Calculated properties

Q: What does MS2 give for silver tetrafluoroaurate (AgAuF4) (space group I4/mcm) (remark: doubtful: it includes the strain energy of another functional's geometry)?
A: The ΔEf is -1.04 eV per atom.

Task: estimate the DFT-PBEsol result for NaH2N (space group I-4) (pressure: 2 GPa).
Answer: average electron effective mass 0.45 m0

Q: What does BLYP give for cubic SbRb3 (remark: doubtful: the gap is so narrow that the bands may be inverted)?
A: The directionally averaged hole effective mass (harmonic mean) is 0.881 m0.

Q: What does revPBE give for AlB2-type zirconium diboride?
A: The volume per atom is 10.4 Å³ per atom.
In experiments on it, the volume is 10.18 Å³/atom (diffraction).